Calculated properties

crystal	symmetry	case	method	remark	maximum zone-center phonon frequency (no LO-TO splitting) [cm-1]	experimental value
intermetallic NiCuAl$_2$	P4/mmm	+1.2% biaxial strain in the (001) plane	PW91	without LO-TO splitting	356	-
intermetallic Ir$_2$Pd	I4/mmm	-4.5% uniaxial strain along [001]	PET-MAD-S 1.6 (machine-learned potential)	without LO-TO splitting	207	-
ordered AlP$_{0.8}$As$_{0.2}$	I-4	-	GFN1-xTB (tight binding)	without LO-TO splitting	398	-
CdI2-type HfS$_2$	-	-2% uniaxial strain along [1-100]	PBE+D3(BJ)	without LO-TO splitting	338	unstrained HfS2 (1T, P-3m1): highest zone-centre phonon 337.4 cm⁻¹ (single crystal, 300 K, Raman scattering)
Ga$_3$AsSb$_2$	I-4m2	-	DFT-PBEsol	without LO-TO splitting	238	-
strontium tantalum tin oxide (Sr$_2$TaSnO$_6$)	P4/mmm	-	MACE-MPA-0 (machine-learned potential)	without LO-TO splitting	581	-
SnGeSiO6	P2	-	DFT-PBEsol	without LO-TO splitting	1066	-
lanthanum bismuth gallium oxide (LaBiGa$_2$O$_6$)	I-42m	-	SevenNet-l3i5 (machine-learned potential)	without LO-TO splitting	666	-
Li$_2$Ni$_2$CS	P4mm	-	MACE-MPA-0 (machine-learned potential)	without LO-TO splitting	551	-
cubic CsHgCl3	Pm-3m	-1.5% uniaxial strain along [110]	PBEsol+D3	without LO-TO splitting	250	-
SrZn$_2$PAs	P4mm	-	PET-OMAD-S (machine-learned potential)	without LO-TO splitting	314	-
Ge3Si	P-4m2	-3% biaxial strain in the (100) plane	DFT-PBEsol	without LO-TO splitting	416	-
magnesium nitride (Mg$_4$N)	Pm-3m	-	DFT-PBE	without LO-TO splitting	390	-
SnBi$_2$Sb$_2$Te$_7$	P-3m1	at 0.5 GPa	PBE+D3(BJ)	without LO-TO splitting	166	-
ordered Hf$_{0.5}$Zr$_{0.5}$	P-6m2	+3% biaxial strain in the (0001) plane	PET-OMat-S (machine-learned potential)	without LO-TO splitting	129	-
SiGe	Ama2	+1.6% uniaxial strain along [100]	Tersoff (force field)	without LO-TO splitting	492	Si0.5Ge0.5 (diamond-type random alloy, Fd-3m): highest zone-centre phonon 490 cm⁻¹ (film, 300 K, Raman scattering)